First-principles data

compound & symmetry & system & method & remark & result & lab value \\
\hline
C$_{26}$H$_{16}$O$_{2}$ & P2$_{1}$/c, #14 & under biaxial strain of +3% in the (010) plane & r²SCAN+D3(BJ) & - & cell parameter a 18.17 Å; b-axis lattice constant 7.186 Å; lattice constant c 6.747 Å; density 1.373 g/cm³; average distance from each atom to its closest neighbor 1.164 Å; shortest C–X distance (X in the first shell) 1.077 Å & C26H16O2 (P21/c): a = 17.914, b = 7.661, c = 6.658 Å (single crystal, 296 K, single-crystal X-ray diffraction, on the paper's own axes) \\
NiCo$_{3}$ & R$\bar{3}$m, #166 & under biaxial strain of -3% in the (0001) plane & DFT-PBEsol & - & cell parameter a 2.374 Å; lattice constant c 24.46 Å; density 9.831 g/cm³; average distance from each atom to its closest neighbor 2.374 Å; shortest Co–X distance (X in the first shell) 2.374 Å; longest Co bond length in the first coordination shell 2.464 Å & - \\
Sb4S2TeSeCl4 & Cm & - & PET-OMat-S+D3(BJ) (machine-learned potential) & doubtful: it relaxed to a cell whose proportions differ from the given one's by over 8% & G$_{H}$ 10.49 GPa; E$_{VRH}$ 27.20 GPa; polycrystalline Poisson's ratio ν (Hill average) 0.296 & - \\
CoAl6Ge2 & P-62m & P-62m order with 42% unlike pairs & DFT-PBEsol & doubtful: a label or description may not fit the structure that was computed & total energy with respect to the P$\bar{6}$2m configuration with 50% unlike-atom pairs 153.8 meV per atom & - \\
Co$_{2}$MnGe & Fm$\bar{3}$m, #225 & under biaxial strain of -0.8% in the (001) plane & BLYP & - & net spin moment 1.3 μB/atom & unstrained Co2MnGe (Fm-3m): saturation moment per atom 1.27 μB (low temperature compared to Tc, SQUID magnetometry) \\
Al$_{5}$NiCo$_{2}$ & R$\bar{3}$m, #166 & - & PBEsol+DMFT & - & largest screened d-shell local moment in the paramagnetic phase 0.664 μB; maximum instantaneous local moment of a d shell 1.527 μB; effective mass enhancement 2.041 & - \\
TeO$_{2}$F$_{2}$ & P4/mmm, #123 & - & HSE06+D3(BJ) & - & calculated bandgap energy 2.1 eV & - \\
RuSrO$_{3}$ & P6$_{3}$mc, #186 & at 20 gigapascals & DFT-HSE06 & - & near-Fermi-level density of states (DOS, window half-width ≈ 0.2 eV) 0.489 states/eV per atom & - \\
C$_{10}$H$_{24}$Cu$_{2}$N$_{4}$O$_{8}$ & P$\bar{1}$, #2 & at 2 gigapascals & r²SCAN+D4 & not the ground state & net spin moment 0.0 μB/atom & - \\
2H-MoTe$_{2}$ & - & under biaxial strain of +1.5% in the (11$\bar{2}$0) plane & HISS & - & calculated bandgap energy 1.3 eV & MoTe2 (P63/mmc): band gap 1.04 eV (unstrained, layered flake in photodetector) \\
H$_{2}$V$_{2}$O$_{5}$ & C2/m, #12 & - & DFT-PBEsol & - & near-Fermi-level density of states (DOS, window half-width ≈ 0.2 eV) 0.294 states/eV per atom; degree of spin polarisation around E$_{F}$ 90.81 %; maximum atom-resolved spin moment 0.994 μB & - \\
CsKZn2Bi2 & P-3m1 & - & BLYP & - & bulk elastic modulus 21 GPa & - \\
SrBaNa$_{2}$B$_{2}$O$_{6}$ & Cm, #8 & under biaxial strain of +2% in the (100) plane & DFT-HSE06 & - & electron effective mass m* 0.51 m_e & - \\
TaNb2Co8Al & R3m & +1% uniaxial strain along [0001], other dimensions held & DFT-PBEsol & - & calculated bandgap energy 0.0 eV & - \\
Zn$_{4}$SrGe$_{3}$ & P4/mmm, #123 & - & optB88-vdW & - & near-Fermi-level density of states (DOS, window half-width ≈ 0.2 eV) 0.237 states/eV per atom & - \\
BiSc$_{5}$Se$_{4}$ & Immm, #71 & (001) biaxial strain, ε$_{∥}$ = +1%, ε$_{⊥}$ = 0 & DFT-PBEsol & - & near-Fermi-level density of states (DOS, window half-width ≈ 0.2 eV) 0.560 states/eV per atom; strain energy 2.496 meV per atom; average in-plane stress (tensile positive) 1.819 GPa & - \\
PdHfSb & P$\bar{6}$2m, #189 & (0001) biaxial strain, ε$_{∥}$ = +1%, ε$_{⊥}$ = 0 & BLYP & - & near-Fermi-level density of states (DOS, window half-width ≈ 0.2 eV) 0.771 states/eV per atom & - \\
In4Al2P3Sb2As & R3 & -2.25% biaxial strain in the (10-10) plane, other dimensions held & PET-OMat-S+D3(BJ) (machine-learned potential) & - & strain energy 11.60 meV per atom; average in-plane stress (tensile positive) -3.196 GPa & - \\
Ta$_{2}$W$_{6}$Cr$_{3}$ & C2/m, #12 & - & DFT-PBEsol & - & E$_{form}$ 0.1 eV atom⁻¹ & - \\
Ga$_{2}$CuPt$_{4}$La & C2/m, #12 & - & BLYP & - & near-Fermi-level density of states (DOS, window half-width ≈ 0.2 eV) 0.404 states/eV per atom & - \\
CoTiHfSi$_{2}$ & I$\bar{4}$m2, #119 & - & DFT (LDA) & - & near-Fermi-level density of states (DOS, window half-width ≈ 0.2 eV) 1.126 states/eV per atom; degree of spin polarisation around E$_{F}$ 16.88 %; maximum atom-resolved spin moment 0.347 μB & - \\
GaMn$_{4}$Sr$_{2}$Si$_{3}$ & Amm2, #38 & - & PET-OMat-S (machine-learned potential) & - & min. optical phonon freq. at Γ (imag. as negative) 75.85 1/cm & - \\
Fe$_{2}$ZrGe & Fm$\bar{3}$m, #225 & - & mBJ & - & directional harmonic mean hole mass ⟨1/m$_{h}$*⟩⁻¹ 0.415 m_e & - \\
Co$_{2}$LaGe$_{2}$ & I4/mmm, #139 & - & DFT-r2SCAN & - & min. optical phonon freq. at Γ (imag. as negative) 128.5 1/cm & - \\
Ba3MoO6 & C2/m & +4.5% shear strain between [100] and [010] & DFT-PBEsol & - & electron effective mass m* 0.81 m_e & - \\
PtTaSe$_{2}$Te$_{2}$ & P$\bar{3}$m1, #164 & - & rVV10 & - & bulk elastic modulus 41 GPa & - \\
AlCu$_{4}$Y$_{5}$ & P4/mmm, #123 & in the unit cell of Sc$_{5}$Cu$_{4}$Al & DFT-HSE06 & - & near-Fermi-level density of states (DOS, window half-width ≈ 0.2 eV) 0.369 states/eV per atom & - \\
Nb2FeNi9 & P4/mmm & - & MACE-MPA-0 (machine-learned potential) & - & G$_{H}$ 87.16 GPa; E$_{VRH}$ 229.3 GPa; C$_{11}$ 302.1 GPa; C$_{12}$ 165.8 GPa; C$_{13}$ 162.8 GPa; C$_{33}$ 278.9 GPa & - \\
ZrTeSe & P1, #1 & - & vdW-DF3-opt1 & - & calculated bandgap energy 0.0 eV & - \\
In$_{2}$Al$_{3}$P$_{2}$Sb$_{3}$ & Cm, #8 & - & PET-OMat-S (machine-learned potential) & - & min. optical phonon freq. at Γ (imag. as negative) 56.64 1/cm & - \\
CoRu$_{3}$MoTi$_{3}$ & P4mm, #99 & - & DFT (LDA) & - & near-Fermi-level density of states (DOS, window half-width ≈ 0.2 eV) 0.772 states/eV per atom; degree of spin polarisation around E$_{F}$ -5.70 %; maximum atom-resolved spin moment 1.138 μB & - \\
KYO2 & P63/mmc & - & DFT-r2SCAN & - & volume 16 Å^3/atom & - \\